Computed values

HSE06+D3 gives CuC2N3 (Cmcm) (-1% biaxial strain in the (010) plane) (remark: without LO-TO splitting) a maximum zone-center phonon frequency (no LO-TO splitting) of 2493 cm⁻¹. Measurements on unstrained CuC2N3 (Cmcm) find a highest zone-centre phonon of 2294 cm⁻¹ (powder, Raman and infrared spectroscopy).
HSE06 predicts that Fe2Pd intermetallic (#227) (remark: doubtful; without LO-TO splitting) has a maximum zone-center phonon frequency (no LO-TO splitting) of 424 cm⁻¹.